Formula  Space group  Method  Atomic volume [Å³/atom]  measured
ordered CdSe0.5Te0.5  No. 156  bond-order (force field)  30.7  -
yttrium antimonide (YSb)  No. 71  DFT-PBEsol  28.6  YSb (Fm-3m): volume = 29.28 Å³/atom (diffraction)
PbSi5  No. 156  PET-OMAD-S (machine-learned potential)  22.8  -
antiperovskite Sr3PbO  No. 221  MACE-MPA-0 (machine-learned potential)  28.0  volume = 27.32 Å³/atom (diffraction)